Computed values

The (1 1 0) surface of Au (gold) (space group Fm-3m) was studied in DFT (r2SCAN), where its surface formation energy equals 1.00 J/m^2. In experiments on Au (Fm-3m), the mean surface energy is 1.41 J/m² (at melting point, in vacuum, zero creep).

LuYHg2 (space group Fm-3m) was studied in DFT (r2SCAN), where its net magnetic moment μ equals 0.00 Bohr magnetons per atom.

Within DFT (r2SCAN), Ac2SbTe (space group P4/mmm) is found to have a net magnetic moment μ of 0.00 Bohr magnetons per atom.

Within VASP (HSE06 single points, Freysoldt), threefold vacancy beside Ta and Sr in polar HfO2 at Δμ(O) = −4 eV is found to have a first-electron thermal trap depth below the CBM of 2.55 eV, a photoionization energy of the first trapped electron of 3.66 eV, a correlation energy (U) of 0.818 eV and an E_bind of 1.22 eV.

GaAs (dopant: Be, doping density: 10^16.91/cm³, growth: 650 °C at anion share 0.1) was studied in HSE (33% exact exchange) defect energies in mass action (remark: an upper limit), where its base-10 logarithm of the compensating charge per cubic centimeter equals 12.

Al2O3: the α-Al2O3(0001) surface with 1 F, 1 O and 1 H added, structure 2c3b5c was studied in our DFT code (PBEsol), where its energy relative to the starting structure equals -0.53 eV.

Al3InAs3Sb on AlGa3Sb4 (ε = +0%) with cation-first stacking was studied in DFT (PBEsol), where its absolute barrier strain equals 3.87 %.

Si: the Si(001) surface with 4 Ge added, structure 98ad65 was studied in our DFT code (PBEsol), where its energy relative to the starting structure equals -2.25 eV.

The (10-11) surface of Cs2ThB6O12 (space group R-3) was studied in r2SCAN+rVV10, where its surface formation energy equals 0.33 J/m^2.

SrSnAs2 (space group I4/mcm) was studied in r2SCAN+rVV10, where its ΔEf equals -0.75 eV atom⁻¹.

BaSc5Ru4 (space group P4/nmm) was studied in DFT (r2SCAN), where its V/N equals 23.4 Å³ per atom.

Mg(triazine)2SiF6 was studied in VASP (PBE-D3), where its largest free sphere diameter Df equals 3.14 angstrom, its E_bind(CO2) equals 50.8 kJ/mol, its E_bind(C2H2) equals 53.7 kJ/mol and its binding energy of xenon equals 32.2 kJ/mol.

Pb2MgTeO6 (space group R-3) was studied in r2SCAN+rVV10, where its V/N equals 12.6 Å³ per atom. As measured, Pb2MgTeO6 (Fm-3m) has a volume of 12.79 Å³/atom (diffraction).

Within DFT (r2SCAN), the (1 0 0) surface of LuNiSi3 (space group Cmmm) (no spin) is found to have a surface formation energy of 1.64 J/m^2.

Within r2SCAN+rVV10, Lu3InTe5 (space group Pm) is found to have a V/N of 32.4 Å³ per atom.

Within DFT (PBEsol), Y2Ir3Si (space group P63/mmc) is found to have a calculated bandgap of 0.00 eV.